{"formula": "α-lanthanum metaborate", "xc": "hybrid DFT (HSE06)", "theoretical bandgap energy [eV]": 7.40}
{"formula": "tetragonal CuCaSeF", "sg": "P4/nmm, No. 129", "xc": "DFT (r2SCAN)", "theoretical bandgap energy [eV]": 1.82}
{"formula": "LiSb3O8", "sg": "P21/c", "xc": "DD-RSH-CAM with spin-orbit coupling", "theoretical bandgap energy [eV]": 4.53}
{"formula": "Cu6Zn3Sn3Se4S8", "sg": "Cm", "xc": "DD-RSH-CAM with spin-orbit coupling", "theoretical bandgap energy [eV]": 1.21}
{"formula": "tetragonal AlInZnTe₄", "sg": "I4̄, No. 82", "xc": "an optimally tuned hybrid with spin-orbit coupling", "theoretical bandgap energy [eV]": 1.88}
{"formula": "monoclinic NbLu₁₂Sb₃O₂₈", "sg": "C2/m, No. 12", "xc": "r2SCANh", "theoretical bandgap energy [eV]": 4.14}
{"formula": "tetragonal CdAg₂SiTe₄", "sg": "I4̄, No. 82", "xc": "DD-r2SCANH with spin-orbit coupling", "theoretical bandgap energy [eV]": 1.37}
{"formula": "triclinic ScTeSe", "sg": "P1̄, No. 2", "xc": "hybrid DFT (HSE06)", "theoretical bandgap energy [eV]": 0.53}
{"formula": "rhombohedral gallium(III) sulfide (Ga₂S₃)", "sg": "R3̄c, No. 167", "xc": "r2SCAN+rVV10", "theoretical bandgap energy [eV]": 1.13, "expt.": "Ga2S3 (Cc): band gap = 3.2 eV"}
{"formula": "rhombohedral VSc₈Gd₇O₁₆", "sg": "R3̄m, No. 166", "xc": "hybrid DFT (HSE06)", "theoretical bandgap energy [eV]": 0.00}
{"formula": "tetragonal AlFe₅Mn₂", "sg": "P4/mmm, No. 123", "xc": "DFT (r2SCAN)", "theoretical bandgap energy [eV]": 0.00}
{"formula": "tetragonal CaSiP₂", "sg": "P4₁2₁2, No. 92", "xc": "HSEsol", "theoretical bandgap energy [eV]": 1.63}
{"formula": "Cs2K5Au3", "sg": "Cmc21", "xc": "r2SCAN+rVV10", "theoretical bandgap energy [eV]": 0.00}
{"formula": "orthorhombic Ag₂BaSiS₄", "sg": "I222, No. 23", "case": "start: r²SCAN", "xc": "GW (G0W0 from r2SCAN)", "theoretical bandgap energy [eV]": 2.16, "expt.": "Ag2BaSiS4 (I-42m): band gap = 2.32 eV (powder, diffuse reflectance)"}
{"formula": "monoclinic Bi₃LaS₆", "sg": "P2₁/m, No. 11", "xc": "G0W0 with spin-orbit coupling", "theoretical bandgap energy [eV]": 1.41}
{"formula": "Dy5Si2BO13", "sg": "P21/m", "xc": "hybrid DFT (HSE06)", "remark": "4f levels left out", "theoretical bandgap energy [eV]": 6.41}
{"formula": "orthorhombic Sr₁₁Sb₁₀", "sg": "Immm, No. 71", "xc": "DFT (r2SCAN)", "theoretical bandgap energy [eV]": 0.00}
{"formula": "monoclinic SnHgAg₂Te₃S", "sg": "Cm, No. 8", "xc": "hybrid DFT (HSE06)", "theoretical bandgap energy [eV]": 0.52}
{"formula": "LaB2O4Cl", "sg": "P-1", "xc": "an optimally tuned hybrid with spin-orbit coupling", "theoretical bandgap energy [eV]": 8.59}
{"formula": "tetragonal CdHgMg₂Se₄", "sg": "I4̄2m, No. 121", "xc": "r2SCAN+rVV10", "theoretical bandgap energy [eV]": 1.49}
{"formula": "hexagonal Mn₁₂Th₂P₇", "sg": "P6̄, No. 174", "xc": "r2SCAN+rVV10", "theoretical bandgap energy [eV]": 0.00}
{"formula": "orthorhombic CaGe₂O₅", "sg": "Cmce, No. 64", "xc": "hybrid DFT (HSE06)", "theoretical bandgap energy [eV]": 4.35}
{"formula": "triclinic CuAg₂AsO₄", "sg": "P1, No. 1", "xc": "hybrid DFT (HSE06)", "theoretical bandgap energy [eV]": 1.10}
{"formula": "orthorhombic strontium orthosilicate", "xc": "hybrid DFT (HSE06)", "theoretical bandgap energy [eV]": 6.21}